Simulation summary

* RhSi (space group P2_1/c): BEEF-vdW cell length a 4.623 angstrom, unit cell dimension b 4.616 angstrom, c-axis length 5.599 angstrom, β 115.62 ° [experiment: a = 4.589, b = 4.573, c = 5.524 Å (powder, on the paper's own axes)]
* Li2SO4·H2O (space group P21): PBE cell length a 5.561 angstrom, unit cell dimension b 4.912 angstrom, c-axis length 8.290 angstrom, β 107.17 ° [experiment: a = 5.455, b = 4.869, c = 8.176 Å (diffraction, on the paper's own axes)]
* orthorhombic ZnSb (space group Pbca): HSE06 elastic stiffness constant C33 96.2 GPa, elastic stiffness constant C44 22.5 GPa, elastic stiffness constant C66 36.6 GPa
* Mn4Nb2O9 (space group P-3c1): revPBE+D3 (remark: D3 may have made this false; in its own antiferromagnetic order) net magnetic moment μ 0.00 μB/atom
* CdO (space group Fm-3m): BEEF-vdW cell length a 4.794 angstrom [experiment: a = 4.689 Å (298 K)]
* cervantite (SbO2): B3LYP V/N 13.6 A^3/atom [experiment: volume 12.81 Å³/atom (diffraction)]
* fluorite CdF2, on the r2SCAN structure: r2SCAN with spin-orbit coupling, by independent particles and with the shift to HSE06's gap, where absorption reaches 1 per μm (remark: by direct transitions alone, 0.77 eV above the indirect gap) calculated Eg (optical) 5.98 eV [experiment: band gap 8.0 eV (cubic fluorite)]
* gamma-CuBr (space group F-43m): PBE0 orientation-averaged shear modulus G 11.7 GPa, Young's modulus (isotropic average) 32.0 GPa, effective isotropic Poisson ratio 0.373, elastic stiffness constant C11 50.7 GPa, elastic stiffness constant C12 37.5 GPa, elastic stiffness constant C13 37.5 GPa [experiment: C11 43.5 GPa, C12 34.9 GPa]
* Cs2SnI6 (space group Fm-3m): HSE06+D3 E_form -1.06 eV per atom
* beta-Na2S2 (space group P6_3/mmc): SCAN cell length a 4.427 angstrom, c-axis length 10.163 angstrom [experiment: a = 4.494, c = 10.228 Å (X-ray rotation and powder photographs)]
* TlCl (space group Pm-3m): rVV10 compression modulus 31 GPa [experiment: bulk modulus 23.6 GPa (cubic, single crystal, 293 K, from single-crystal elastic constants)]
* LaNiO2 (space group P4/mmm): HSE06 calculated band gap 0.00 eV